First-principles data

Task: estimate the PET-OMat-S (machine-learned potential) result for Ag2In2S3Te [C2, No. 5].
Answer: lowest optical phonon at the zone centre (negative if imaginary) 30.00 cm⁻¹

Measurements on unstrained Sr2IrO4 (tetragonal layered perovskite, I41/acd) find an ordered moment of 0.36 μB (single crystal, for Ir, single-crystal neutron scattering).
Q: What does HSE06 give for Sr2IrO4 [P4/mmm, No. 123] (-2% (100) biaxial strain)?
A: The largest spin moment on one atom is 1.751 μB.